Computed values

| crystal | symmetry | case | theory | remark | highest zone-center phonon [cm⁻¹] | measured |
|---|---|---|---|---|---|---|
| indium(III) antimonide-I | - | under biaxial strain of +3% in the (001) plane, other dimensions fixed | PET-OMat-S (machine-learned potential) | without LO-TO splitting | 148 | unstrained InSb (zincblende, F-43m): highest zone-centre phonon 179.6 cm⁻¹ (300 K, polarized micro-Raman) |
| Ni$_2$PdRuGe$_4$ | Pm | - | MACE-MPA-0 (machine-learned potential) | without LO-TO splitting | 254 | - |
| Al$_2$PSb | P$\bar{4}$m2 | - | DFT-PBE | without LO-TO splitting | 371 | - |
| γ-silicon nitride | - | - | DFT-PBEsol | without LO-TO splitting | 953 | Si3N4 (P63/m): highest zone-centre phonon 1047 cm⁻¹ (Raman) |
| rutile germanium oxide | - | uniaxially strained by -0.8% along [100] | DFT-PBEsol | without LO-TO splitting | 831 | unstrained GeO2 (rutile, P42/mnm): highest zone-centre phonon 870 cm⁻¹ (B2g Raman) |
| PbCaF$_4$ | R$\bar{3}$m | (0001) in-plane biaxial strain of +2% | DFT-PBEsol | without LO-TO splitting | 320 | - |
| HfZrO$_4$ | I$\bar{4}$m2 | (001) in-plane biaxial strain of +1.5% | DFT-PBEsol | without LO-TO splitting | 599 | - |
| indium(I) oxide | Pn$\bar{3}$m | - | AM05 | without LO-TO splitting | 319 | - |
| BiSbSeTe2 | P21/m | +0.8% biaxial strain in the (010) plane | PBE+D3(BJ) | without LO-TO splitting | 170 | - |
| WTi$_2$C$_2$Si | P6$_3$mc | - | PET-MAD-S 1.6 (machine-learned potential) | without LO-TO splitting | 649 | - |
| Zn$_2$GeP$_2$Cl$_2$ | C2 | - | PET-OMat-S+D3(BJ) (machine-learned potential) | without LO-TO splitting | 414 | - |
| rock-salt InN | Fm-3m | -1.5% biaxial strain in the (001) plane | SevenNet-0 (machine-learned potential) | without LO-TO splitting | 332 | InN (F-43m): highest zone-centre phonon 457 cm⁻¹ (film, Raman scattering) |
| SnGe$_6$Pb | Pm | - | GFN1-xTB (tight binding) | without LO-TO splitting | 235 | - |
| aluminum orthoborate | R$\bar{3}$c | fixed GaBO$_3$ cell | DFT-PBE | without LO-TO splitting | 1149 | - |
| β-tin silicon | I4$_1$/amd | [110] axis strained by +2.4%, remaining dimensions unchanged | DFT-PBEsol | without LO-TO splitting | 320 | unstrained Si (diamond, Fd-3m): highest zone-centre phonon 519.5 cm⁻¹ (Raman) |
| SnTiS$_4$ | P$\bar{3}$m1 | under biaxial strain of +2.4% in the (0001) plane, other dimensions fixed | PBE+D3(BJ) | without LO-TO splitting | 355 | - |